formula  symmetry  system  method  remark  top optical phonon [cm⁻¹]  expt.
Rh4 Ru1 Ti5  P4/mmm  -  HSE  without LO-TO splitting  313  -
C3 Ge1 Si3 Sn1  Cm  -  SevenNet-0 (machine-learned potential)  without LO-TO splitting  755  -
Al1 Cu1 Ni1  Cmcm  under biaxial strain of -1.2% in the (010) plane  PET-OMat-S (machine-learned potential)  without LO-TO splitting  349  -
3R-NbS2  -  under biaxial strain of -1% in the (0001) plane  GFN1-xTB (tight binding)  doubtful: it relaxed to a cell whose proportions differ from the given one's by over 8%; without LO-TO splitting  351  unstrained NbS2 (3-layer polytype, R3m): highest zone-centre phonon 450 cm⁻¹ (Raman spectroscopy)